Simulation summary

At the r²SCAN level, an Au atom occupying a Rh lattice site in Li-Rh-Ga compound Li2RhGa (space group F-43m) (1 in 8) shows a lattice parameter a of 5.972 angstrom, an average nearest-neighbor distance at the 8-coordinate dopant site of 2.651 angstrom and a volume change per atom of 1.799 %.

At the PBE+D3(BJ) level, Al substituting for Ga (site 2 of 8) in Ga8Se7S (space group Cm) (1 in 16) shows a lattice parameter a of 32.33 angstrom, a lattice parameter b of 3.748 angstrom, a c lattice constant of 6.490 angstrom, an average nearest-neighbor distance at the 4-coordinate dopant site of 2.398 angstrom and a volume change per atom of 0.009 %.

At the PBEsol level, Cd3MgS2Se2 (space group Cm) shows a lattice parameter a of 13.88 angstrom, a lattice parameter b of 4.192 angstrom, a c lattice constant of 7.236 angstrom, a ρ of 4.677 g cm⁻³, an average nearest-neighbor distance ⟨d_NN⟩ of 2.515 angstrom and an interaxial angle β in the conventional cell of 100.1 °.

At the PBE+D3(BJ) level, an As atom occupying a Se lattice site (site 4 of 7) in GaIn7TeSe7 (space group P3m1) (1 in 28) shows a lattice parameter a of 4.056 angstrom, a c lattice constant of 32.88 angstrom, an average nearest-neighbor distance at the 3-coordinate dopant site of 2.604 angstrom and a volume change per atom of -0.330 %.

At the PBEsol level, Zr2Ti2VN5 (zirconium titanium vanadium nitride) (space group Imm2) shows a lattice parameter a of 3.065 angstrom, a lattice parameter b of 4.361 angstrom, a c lattice constant of 15.29 angstrom, a ρ of 6.486 g cm⁻³, an average nearest-neighbor distance ⟨d_NN⟩ of 2.131 angstrom and a mean nearest-neighbour (NN) distance of zirconium for a coordination number of 6 of 2.200 angstrom.

According to PBE, a N atom occupying an O lattice site (site 1 of 2) in KTaO3 (potassium tantalum oxide) (space group P4/mmm) (under -1% of biaxial strain in the (001) plane, 1 in 18) has a lattice parameter a of 3.988 angstrom, a c lattice constant of 4.051 angstrom, an average nearest-neighbor distance at the 2-coordinate dopant site of 2.009 angstrom and a volume change per atom of 0.192 %.

According to PBE+D3(BJ), a Br atom occupying a Se lattice site (next to 3 W) in MoWSe2S2 (space group P3m1) (1 in 8) has a lattice parameter a of 3.207 angstrom, a c lattice constant of 12.45 angstrom, an average nearest-neighbor distance at the 3-coordinate dopant site of 2.627 angstrom and a volume change per atom of -0.317 %.

At the r²SCAN level, hexagonal ReB2 shows a lattice parameter a of 2.904 angstrom and a c lattice constant of 7.458 angstrom. Experiment gives it a = 2.899 Å (hexagonal ReB2, synchrotron powder XRD).

According to PBEsol, Bi substituting for Te in Mg3Cu2As2Te (space group P4/mmm) (1 in 4) has a lattice parameter a of 4.011 angstrom, a c lattice constant of 9.352 angstrom, an average nearest-neighbor distance at the 6-coordinate dopant site of 2.816 angstrom and a volume change per atom of 0.554 %.

According to LDA, Ga4AlP5 (space group R3m) has a lattice parameter a of 3.823 angstrom and a c lattice constant of 46.80 angstrom.

According to PBE, Na3PSe4 (space group P-421c) has a lattice parameter a of 7.371 angstrom and a c lattice constant of 7.437 angstrom.

According to r²SCAN, ZrTi2CN2 (space group I4mm) has a lattice parameter a of 3.109 angstrom, a c lattice constant of 13.34 angstrom, a ρ of 5.847 g cm⁻³, an average nearest-neighbor distance ⟨d_NN⟩ of 2.115 angstrom and a smallest interatomic separation of 2.055 angstrom.

At the PBEsol level, a Cs atom occupying a Rb lattice site in RbCd4As3 (rubidium cadmium arsenide) (space group R-3m) (1 in 4) shows a lattice parameter a of 4.475 angstrom, a c lattice constant of 37.01 angstrom, an average nearest-neighbor distance at the 12-coordinate dopant site of 3.753 angstrom and a volume change per atom of 0.941 %.

At the PBEsol level, a Te atom occupying an As lattice site in a sheet of WAsBr (under +2% of biaxial strain in its plane, 1 in 12) shows a lattice parameter a of 3.305 angstrom, a thickness between the outermost atoms of 3.648 angstrom, an average nearest-neighbor distance at the 3-coordinate dopant site of 2.734 angstrom and a relative change in area per atom of 0.000 %.

According to PBEsol, a B atom occupying a N lattice site in CrN (chromium nitride) (space group I4/mmm) (1 in 16) has a lattice parameter a of 2.880 angstrom, a c lattice constant of 4.072 angstrom, an average nearest-neighbor distance at the 6-coordinate dopant site of 2.024 angstrom and a volume change per atom of -0.030 %.

At the r²SCAN level, HfTi3N4 (hafnium titanium nitride) (space group Cmmm) shows a lattice parameter a of 6.102 angstrom, a lattice parameter b of 8.631 angstrom and a c lattice constant of 3.059 angstrom.

At the PBE level, GeFe2O4 (space group Fd-3m) shows a lattice parameter a of 8.446 angstrom, a ρ of 5.476 g cm⁻³, an average nearest-neighbor distance ⟨d_NN⟩ of 1.895 angstrom and a mean nearest-neighbour (NN) distance of germanium for a coordination number of 4 of 1.803 angstrom. In experiments on it, a = 8.408 Å (spinel, X-ray powder diffraction) and the density is 5.51 g/cm³ (spinel, X-ray density, natural brunogeierite).

According to PBEsol, WS3 (tungsten sulfide) (space group Imma) has a lattice parameter a of 6.711 angstrom, a lattice parameter b of 8.151 angstrom and a c lattice constant of 5.501 angstrom.

According to PBE, Cd3SSeTe (space group Imm2) has a lattice parameter a of 4.431 angstrom, a lattice parameter b of 4.432 angstrom, a c lattice constant of 18.65 angstrom, a ρ of 5.223 g cm⁻³, an average nearest-neighbor distance ⟨d_NN⟩ of 2.673 angstrom and a smallest interatomic separation of 2.606 angstrom.

According to r²SCAN, tetragonal rutile SnO2 has a lattice parameter a of 4.760 angstrom, a c lattice constant of 3.201 angstrom, a ρ of 6.902 g cm⁻³, an average nearest-neighbor distance ⟨d_NN⟩ of 2.059 angstrom and a mean nearest-neighbour (NN) distance of tin for a coordination number of 6 of 2.064 angstrom. As measured, SnO2 (P42/mnm) has a = 4.74 Å and a density of 6950 kg/m³, or 6.95 g/cm³ (tetragonal, 293 K).

At the r²SCAN level, LaZnSbO (space group P4/nmm) shows a lattice parameter a of 4.227 angstrom, a c lattice constant of 9.600 angstrom, a ρ of 6.624 g cm⁻³, an average nearest-neighbor distance ⟨d_NN⟩ of 2.563 angstrom and a smallest interatomic separation of 2.408 angstrom. Experiment gives it a = 4.226, c = 9.538 Å (powder, 293 K, X-ray diffraction).

According to PBE, InAlN2 (indium aluminum nitride) (space group Pmc21) has a lattice parameter a of 3.322 angstrom, a lattice parameter b of 5.816 angstrom, a c lattice constant of 5.424 angstrom, a ρ of 5.382 g cm⁻³, an average nearest-neighbor distance ⟨d_NN⟩ of 1.973 angstrom and a smallest interatomic separation of 1.897 angstrom.

According to PBEsol, orthorhombic PtSi (space group Pnma) has a lattice parameter a of 5.559 angstrom, a lattice parameter b of 3.624 angstrom and a c lattice constant of 5.911 angstrom. In experiments on PtSi (Pnma), a = 5.595, b = 3.603, c = 5.932 Å (diffraction, on the paper's own axes).

According to rev-vdW-DF2, a Bi atom occupying a Se lattice site in MoSeTe (space group P-6m2) (1 in 8) has a lattice parameter a of 3.450 angstrom, a c lattice constant of 13.37 angstrom, an average nearest-neighbor distance at the 3-coordinate dopant site of 2.836 angstrom and a volume change per atom of 0.741 %.